Calculated properties

Task: estimate the LDA result for Rb2LiTlI4 in P2/m.
Answer: formation energy per atom -1.42 eV atom⁻¹

Task: estimate the r²SCAN result for ordered Cd0.5Zn0.5S in R3m (remark: without LO-TO splitting).
Answer: maximum zone-center phonon frequency (no LO-TO splitting) 338 cm⁻¹

Q: What does HSE06 give for AlGaS2Te in Cc?
A: The theoretical VBM–CBM gap is 2.98 eV.

Q: What does M11 give for BeSe in P-3m1?
A: The theoretical VBM–CBM gap is 8.11 eV.
Experiment gives BeSe (adamantine, F-43m) a band gap of 4.3 eV (300 K).

Task: estimate the PET-OMat-S (machine-learned potential) result for Sc2Cu3Zn in P-3m1.
Answer: volume 15.7 Å³/atom

Q: What does HISS give for K3BO3 in P63/m?
A: The theoretical VBM–CBM gap is 3.31 eV.

Q: What does HSE06 give for CsNaLa2O4 in P-6m2?
A: The theoretical direct band gap is 4.487 eV.

Q: What does RS-DDH give for cubic BP (under +3% shear between [001] and [110])?
A: The theoretical VBM–CBM gap is 1.69 eV.
As measured, unstrained BP (adamantine, F-43m) has a band gap of 2.0 eV (300 K).

Q: What does LDA give for InAgSe2 in P2/m (remark: doubtful: it includes the strain energy of another functional's geometry)?
A: The formation energy per atom is -0.28 eV atom⁻¹.
Experimentally, InAgSe2 (I-42d) has a formation enthalpy of -241.8 kJ/mol.

Q: What does MACE-MPA-0+D3(BJ) (machine-learned potential) give for Ba2LuTaO6 in Fm-3m?
A: The volume is 14.8 Å³/atom.

Q: What does r²SCAN+rVV10 give for WTe2 in R3m?
A: The volume is 25.9 Å³/atom.

Q: What does WC give for CuTe2 in Pnnm?
A: The density of states N(E) averaged over approximately E_F ± 0.2 eV is 0.558 states/eV per atom.

Task: estimate the PET-MAD-S 1.6 (machine-learned potential) result for Zr3VN2 in Amm2.
Answer: formation energy per atom -1.25 eV atom⁻¹

Q: What does PET-OMAD-S (machine-learned potential) give for ordered Sn0.125Ge0.125Si0.75 in P-42m?
A: The volume is 21.9 Å³/atom.

Task: estimate the MACE-MPA-0 (machine-learned potential) result for LiGeSb in P63mc.
Answer: formation energy per atom -0.17 eV atom⁻¹

Task: estimate the r²SCAN result for Co3Zn in P4/mmm.
Answer: unit-cell parameter a 2.544 Å, c lattice constant 7.066 Å, density 8.795 g/cm^3 and average nearest-neighbor distance 2.480 Å

Q: What does HSE06 give for Bi2InSbSe6 in Pm?
A: The mean Sb–neighbor distance (6 nearest neighbors) is 2.876 Å and the mean In–neighbor distance (6 nearest neighbors) is 2.797 Å.

Task: estimate the r²SCAN result for Y6C3Se2S in C2/m (+1.5% equibiaxial strain in (001)) (remark: without LO-TO splitting).
Answer: maximum zone-center phonon frequency (no LO-TO splitting) 446 cm⁻¹

Task: estimate the PET-OMat-S (machine-learned potential) result for TaAgZn2 in P4mm.
Answer: formation energy per atom 0.05 eV atom⁻¹

Q: What does GGA-PBEsol give for Sn3STe2 in Cm (remark: without LO-TO splitting)?
A: The maximum zone-center phonon frequency (no LO-TO splitting) is 181 cm⁻¹.

Task: estimate the r²SCAN result for CaNi2InZn2 in P-3m1 (remark: without LO-TO splitting).
Answer: maximum zone-center phonon frequency (no LO-TO splitting) 209 cm⁻¹

Task: estimate the WC result for MnFe2Al3 in P4/mmm (12 GPa).
Answer: magnetization M 0.52 μB per atom

Q: What does PBEsol+D3 give for Mg2Cd2S3Se in P3m1?
A: The volume is 23.8 Å³/atom.

Q: What does PET-OMAD-S+D3(BJ) (machine-learned potential) give for B4PAsSb2 in R3m (uniaxial strain ∥ [11-20]: +1%)?
A: The volume is 14.8 Å³/atom.

Task: estimate the GGA-PBEsol result for MgAg2SnSe4 in I-4 (remark: doubtful).
Answer: phonon thermal conductivity perpendicular to the c-axis at 300 K 0.830 W m⁻¹ K⁻¹

Q: What does HSE06 give for Ni2CuGa3 in P-3m1?
A: The formation energy per atom is -0.33 eV atom⁻¹.

Q: What does mBEEF give for AgCaYF6 in P3?
A: The formation energy per atom is -3.65 eV atom⁻¹.

Q: What does r²SCAN give for VMnAl2 in F-43m (uniaxial strain ∥ [110]: -3%) (remark: doubtful)?
A: The theoretical VBM–CBM gap is 0.25 eV.

Q: What does WC give for Ba2NiSi3 in Pmm2?
A: The volume is 24.0 Å³/atom.

Q: What does r²SCAN+D3(BJ)-ATM give for rhombohedral Sb in R-3m?
A: The volume is 30.7 Å³/atom.
Experimentally, Sb (R-3m) has a volume of 29.96 Å³/atom (4 K, diffraction).

Task: estimate the GGA-PBEsol result for Ca3SiO in Imma.
Answer: shear modulus (VRH average) 32.25 GPa, E_VRH 82.92 GPa, polycrystalline Poisson's ratio ν (Hill average) 0.286, longitudinal wave speed c_L in a polycrystal 6.328 km s⁻¹, speed of sound (shear waves, polycrystal) 3.466 km s⁻¹ and Θ_D (elastic) 421.6 K

Task: estimate the HSE06 result for MgPb2Sn2Se5 in R3m.
Answer: theoretical VBM–CBM gap 0.29 eV